First-principles data

Calculations on orthorhombic Mn5NiSnGe in Amm2, #38 with PET-OMat-S (machine-learned potential) yield a volume of 13 Å³ per atom.
Calculations on tetragonal Ca2CdNiO6 in P4/mmm, #123 with PBEsol yield a volume of 12 Å³ per atom.
With MACE-MPA-0 (machine-learned potential), we obtain for monoclinic PtNi3SiGe3 in Pm, #6 ((001) biaxial strain, ε = -1%) a volume of 14 Å³ per atom.
With PBE+D3(BJ), we obtain for Zn3S2Se in P3m1 (-1.5% biaxial strain in the (0001) plane) a volume of 21 Å³ per atom.
Calculations on tetragonal Ga4SbAs2P in P-42m, #111 with GFN1-xTB (tight binding) yield a volume of 25 Å³ per atom.
With PBEsol, we obtain for hexagonal LiNbCl3 in P63/mmc, #194 a volume of 27 Å³ per atom.
Calculations on hexagonal molybdenum mononitride in P63/mmc, #194 ((0001) biaxial strain, ε = +0.8%) with PBEsol yield a volume of 10 Å³ per atom. Experiment gives unstrained MoN (P63mc) a volume of 10.01 Å³/atom (diffraction).
Calculations on Mg2GeSiO6 in R3 with rigid-ion Morse (force field) yield a volume of 10 Å³ per atom.
Calculations on tetragonal KLaCr2O6 in P4/mmm, #123 with PBE yield a volume of 11 Å³ per atom.
Calculations on monoclinic NiAuSn6Bi2 in P2, #3 with LDA yield a volume of 24 Å³ per atom.
Calculations on CoAgTe4 in P2/m (+0.75% biaxial strain in the (001) plane) with rev-vdW-DF2 yield a volume of 25 Å³ per atom.
Calculations on trigonal InGa2Sb2As in P3m1, #156 with PBEsol yield a volume of 28 Å³ per atom.